DFT-PBEsol run on MnCoB4 (Pmm2, No. 25), (110) surface plane, 4.7 Å thick film (remark: doubtful) finished: mean distance to the nearest neighbour = 1.773 Å, distance between the film's outermost nuclei = 3.039 Å, shortest distance between two atoms = 1.658 Å
DFT-PBE run on rocksalt zinc(II) oxide (Fm-3m, No. 225), (001) surface plane, 6.4 Å thick film (remark: doubtful: it includes the strain energy of another functional's geometry) finished: surface energy = 0.52 J/m²
DFT-PBE run on PbB2SiO6 (R-3) finished: lattice constant a = 4.744 Å, lattice constant c = 16.50 Å
DFT-PBE run on InGaAsSb (R3m, No. 160), (11-20) surface plane, 4.4 Å thick film finished: calculated band gap = 1.22 eV
PET-OMat-S (machine-learned potential) run on Cd2Sn2AsP3 (C2, No. 5) finished: volume = 27.0 Å³ per atom
MACE-MPA-0 (machine-learned potential) run on CsErSe4 (P4/nbm, No. 125) (remark: not the ground state) finished: shear modulus (Hill average) = 17.47 GPa, Young's modulus (Hill average) = 45.47 GPa, elastic constant C11 = 64.99 GPa, elastic constant C12 = 44.03 GPa, elastic constant C13 = 16.60 GPa, elastic constant C33 = 63.84 GPa
DFT-PBEsol run on YAl3N4 (C2/m, No. 12), (100) surface plane, 19.8 Å thick film (remark: doubtful: it includes the strain energy of another functional's geometry) finished: surface energy = 2.17 J/m²
PET-OMat-S (machine-learned potential) run on FeCo2Pt (C2/m) finished: bulk modulus = 124 GPa
DFT-PBEsol run on PdAuSn2, (10-10) film, ~15 Å thick, outermost Sn replaced by Sb (remark: doubtful) finished: density of states within about 0.2 eV of the Fermi level = 0.500 states/eV per atom
DFT-PBE run on Ni2GeSi (P21/m, No. 11) finished: lattice constant a = 5.294 Å, lattice constant b = 3.403 Å, lattice constant c = 5.766 Å, density = 6.973 g/cm³, mean distance to the nearest neighbour = 2.317 Å, β of the conventional cell = 90.06 °
hybrid DFT (HSE06) run on Ge4Se3S, antimony-on-sulfur substitution in a sheet, 1 in every 4 substituted finished: calculated widest gap near the Fermi level = 0.997 eV, net spin moment of the cell = 1 μB, largest spin moment on one atom = 0.128 μB
DFT-PBEsol run on MnFe3 (P-6m2, No. 187), (11-20) surface plane, 3.7 Å thick film (remark: doubtful) finished: density of states within about 0.2 eV of the Fermi level = 1.738 states/eV per atom
PBEsol+U run on niobium iron antimonide half-Heusler, (110) surface plane, 16.8 Å thick film (remark: doubtful: it includes the strain energy of another functional's geometry) finished: surface energy = 2.20 J/m²
DFT-PBE run on Pt3PO4F3 (R3), N substituting for O (4-fold site), 25% N finished: lattice constant a = 11.39 Å, lattice constant c = 4.745 Å, mean distance from the doped site to its nearest neighbour = 1.794 Å, change in volume per atom = -1.879 %
TPSS run on Sc2Ge2S5, sheet finished: electron affinity = 5.06 eV
DFT-PBEsol run on TiHfCN (P4/mmm, No. 123), (110) surface plane, 8.9 Å thick film finished: work function = 3.04 eV
mBJ run on Sr4MgZnB4O12 (C2/m, No. 12) finished: mean electron effective mass = 0.54 electron masses
DFT-PBE run on GeSiC2 (P3m1) finished: volume = 11.4 Å³ per atom
DFT-PBE run on NiBiP (Pca21, No. 29), (100) surface plane, 9.0 Å thick film finished: work function = 4.05 eV
DFT-PBE run on silicon diselenide, sheet finished: calculated band gap = 2.67 eV
DFT-PBEsol run on LiAg3 (P63/mmc, No. 194), (10-11) surface plane, 10.1 Å thick film finished: density of states at the Fermi level = 0.269 states/eV per atom
DFT-PBEsol run on diplatinum silicide (I4/mmm, No. 139) finished: formation energy = -0.75 eV per atom [expt.: formation enthalpy = -190 kJ/mol (298.15 K, calorimetry)]
PBE+D3(BJ) run on SbGaSe2Te (R3m, No. 160) finished: density of states at the Fermi level = 0.142 states/eV per atom
DFT-PBEsol run on Mg4S3Te (Pm, No. 6) finished: bulk modulus = 50 GPa